Calculated properties

In experiments on ZrSi2 (Cmcm), the volume is 16.79 Å³/atom (diffraction). We ran MACE-MPA-0 (machine-learned potential) on ZrSi2 (P6422) and found that its mean atomic volume is 16.2 Å3/atom.
As measured, TiRu (Pm-3m) has a volume of 14.42 Å³/atom (diffraction). We ran PET-OMAD-S (machine-learned potential) on CsCl-type TiRu and found that its mean atomic volume is 14.1 Å3/atom.
When Rb4HClBr2 (P2/m) is calculated with MACE-MPA-0 (machine-learned potential), the modulus of rigidity (Hill average) is 7.24 GPa, the aggregate Young's modulus Y (VRH) is 18.72 GPa, the ν (Hill average) is 0.292, the longitudinal sound speed in the polycrystalline material is 2.861 km s⁻¹, the shear sound speed (polycrystalline) is 1.551 km s⁻¹ and the Debye characteristic temperature from elastic data is 154.5 K.
We ran PET-MAD-S 1.6 (machine-learned potential) on Mg4ZnCu3 (P4/mmm) (remark: without LO-TO splitting) and found that its highest-frequency Γ mode without LO–TO splitting is 288 cm⁻¹.
When CoB (P63/mmc) (fixed PtB cell) is calculated with revTPSS, the near-Fermi-level density of states (DOS, window half-width ≈ 0.2 eV) is 0.578 states/eV per atom, the Fermi-surface average of vF is 1.303 10⁵ m/s and the maximum local spin moment is 0.000 μB.
We ran LDA on ordered Cd0.25Hg0.25Zn0.5S (I-4) and found that its mean atomic volume is 21.4 Å3/atom.
When RbHg4P2Bi (R-3m) is calculated with r²SCAN, the near-Fermi-level density of states (DOS, window half-width ≈ 0.2 eV) is 0.175 states/eV per atom.
We ran HSE06 on Ge6SiO8 (F-43m) and found that its E_onset (α = 10 μm⁻¹) is 4.407 eV, its reflectance at 589 nm is 11.64 %, its index of refraction n for 589 nm light is 2.036, its extinction coefficient k at 589 nm is 0.000, its index of refraction n for 193 nm light is 2.019 and its extinction coefficient k at 193 nm is 1.174.